Computed values

crystal, space group, system, experiment, theory, remark, result
Al2Ni4MoNb, "P4/mmm, No. 123", sheared by +4.5% between the [001] and [100] axes, -, DFT-LDA, -, density of states within about 0.2 eV of the Fermi level 0.619 states/eV per atom
WMo, R-3m, at 6 GPa, -, DFT (PBE), -, density of states within about 0.2 eV of the Fermi level 0.739 states/eV per atom; mean Fermi velocity 6.917 10⁵ m/s
AlZrN, "P31m, No. 157", same cell size and shape as TiAlN, -, DFT (PBE), -, density of states within about 0.2 eV of the Fermi level 0.371 states/eV per atom
Pt2DySi2, "P4/nmm, No. 129", -, -, DFT (PBEsol), doubtful, density of states within about 0.2 eV of the Fermi level 1.601 states/eV per atom; spin polarisation near the Fermi level -73.01 %
Ni2MnIn, Fm-3m, -2.4% biaxial strain in the (001) plane, "unstrained Ni2MnIn (Fm-3m): ordered moment 3.7 μB (for Mn, 15 K, XMCD)", DFT (PBE), -, "density of states within about 0.2 eV of the Fermi level 0.714 states/eV per atom; mean Fermi velocity 4.278 10⁵ m/s; spin polarisation near the Fermi level -37.08 %; largest spin moment on one atom 3.459 μB; energy relative to the unstrained cell 2.179 meV/atom; mean in-plane stress, positive in tension -0.726 GPa"
δ2-molybdenum mononitride, -, -, -, optB88-vdW, -, density of states within about 0.2 eV of the Fermi level 0.489 states/eV per atom; mean Fermi velocity 6.681 10⁵ m/s
Ni2Co4Ru, "Cm, No. 8", biaxially strained by +0.8% in the (010) plane, -, DFT-LDA, -, density of states within about 0.2 eV of the Fermi level 1.410 states/eV per atom; spin polarisation near the Fermi level -22.04 %; largest spin moment on one atom 1.440 μB
ScSbSeTe2, "R3m, No. 160", biaxially strained by -2% in the (0001) plane, -, DFT-LDA, doubtful, density of states within about 0.2 eV of the Fermi level 0.032 states/eV per atom
Cu2AsBr, "P3m1, No. 156", "under uniaxial strain of +3% in the [11-20] direction, other dimensions fixed", -, DFT (PBE), -, "density of states within about 0.2 eV of the Fermi level 0.423 states/eV per atom; mean Fermi velocity 4.524 10⁵ m/s; energy relative to the unstrained cell 2.719 meV/atom; uniaxial stress, positive in tension 1.360 GPa"
TaWS2Se2, P3m1, at 2 GPa, -, PBE+D3(BJ), -, density of states within about 0.2 eV of the Fermi level 0.433 states/eV per atom
SnSb2S2Te2, "I-4m2, No. 119", -, -, DFT (r2SCAN), -, density of states within about 0.2 eV of the Fermi level 0.330 states/eV per atom
Ti2SiGe, Pmmm, -, -, DFT (PBE), -, density of states within about 0.2 eV of the Fermi level 0.585 states/eV per atom